DFT results

BiSbTe3 in R3m
functional: PBE+D3(BJ)
volume: 33 Å3/atom

RuNiSi4 in P4/mmm
functional: MACE-MPA-0 (machine-learned potential)
remark: doubtful: it relaxed to a cell whose proportions differ from the given one's by over 8%
volume: 14 Å3/atom

ordered InAs0.25P0.75 in P-43m
functional: PET-OMAD-S (machine-learned potential)
volume: 26 Å3/atom

ordered PbSe0.25S0.75 in Pm-3m
functional: DFT-LDA
volume: 26 Å3/atom

Al4As3Ga2I3 in Cm
functional: rVV10
volume: 29 Å3/atom

ordered Sc0.25Ga0.25Al0.5N in Pm
functional: PET-OMat-S (machine-learned potential)
volume: 12 Å3/atom

Al2Ga2P3As in Amm2
functional: DFT (PBE)
volume: 22 Å3/atom

CdCl2 in P-3m1
functional: vdW-DF-C09
volume: 24 Å3/atom
measured: CdCl2 (R-3m): volume = 24.94 Å³/atom (diffraction)